Calculated properties

formula & symmetry & system & expt. & functional & result \\
\hline
cubic HgIn & Pm-3m & - & HgIn (R-3m): volume 24.25 Å³/atom (diffraction) & DFT-PBEsol & volume 24.4 Å3/atom \\
murdochite-type PbCu6O8 & - & - & density 6.1 g/cm³ (murdochite, calculated from unit cell, X-ray) & r2SCAN+U & mass per unit volume 5.99 g cm⁻³; ΔE vs. competing phases 22 meV per atom \\
tetragonal Ag2AuTaTe4 & P-42m & temperature: 600, bands: hse06, carriers: holes, doping: 19 & - & perturbation theory (r2SCAN) & ε∞ used in AMSET 7.6 \\
spinel CdAl2S4 & Fd-3m & - & - & DFT-r2SCAN & net magnetization 0.00 Bohr magnetons per atom \\
wurtzite zinc(II) oxide & P63mc & - & - & G0W0 from r2SCAN (with r2SCAN's spin-orbit coupling added) & calculated direct QP gap minus fundamental QP gap (G_0W_0, SOC included) 0.00 eV \\
trigonal Na3TlF6 & P31c & gap: G0W0 & - & the Bethe-Salpeter equation (on r2SCAN's bands, from G0W0's gap) & calculated optical gap (first bright exciton, based on the G₀W₀ band gap) 5.60 eV \\
Si3N4 & P-6 & - & Si3N4 (P63): formation enthalpy -828 kJ/mol, or -1.226 eV/atom (powder, 298.15 K, fluorine combustion calorimetry) & DFT-r2SCAN & heat of formation -1.24 eV atom⁻¹ \\
monoclinic WMoO4 & P21 & - & - & DFT-HSE06 & heat of formation -1.91 eV atom⁻¹ \\